We ran r2SCAN+SOC on SnAgBaNaSe4 (I-4) and found that its theoretical band gap is 1.18 eV.

When the (100) surface plane of Au2RhY (I4/mmm) (4.0 Å thin film) is calculated with LDA (remark: doubtful), the density of states within about 0.2 eV of the Fermi level is 0.568 states/eV per atom.

Experimentally, NdH2O2Cl (P21/m) has a = 6.213, b = 3.876, c = 6.821 Å (neutron and X-ray diffraction, on the paper's own axes). We ran GGA-PBEsol on NdH2O2Cl (P21/m) and found that its lattice constant a is 6.118 Å, its lattice constant b is 3.828 Å, its lattice constant c is 6.705 Å, its density is 4.878 g/cm³, its mean distance to the nearest neighbour is 1.457 Å and its β of the conventional cell is 112.1 °.

When a C-for-N substitution (C_{N}) (3-fold site) in Hf3N2O3 (Cmc2_1) (1 of 8 replaced) is calculated with LDA (remark: doubtful: it includes the strain energy of another functional's geometry), the substitution energy is 5.75 eV.

We ran r²SCAN on an Al-for-Ga substitution (Al_{Ga}) (next to 4 Sb) in Ga7P2As2Sb3 (P1) (1 of 14 replaced) and found that its lattice constant a is 4.110 Å, its lattice constant b is 5.769 Å, its lattice constant c is 14.88 Å, its mean distance from the doped site to its 4 nearest neighbours is 2.612 Å and its change in volume per atom is 0.207 %.

We ran GGA-PBEsol on the (010) surface plane of GaZn3Cu (Cmcm) (23.0 Å thin film) and found that its theoretical band gap is 0.00 eV.

When Tl2CaBr4 (C2/m) is calculated with LDA, the electron effective mass is 0.53 m_e.

When a neutral vacancy on the Cl sublattice (V_{Cl}) in a sheet of PdCl2 (supercell size: 36 atoms) is calculated with r2SCAN+rVV10, the ionization potential is 6.30 eV.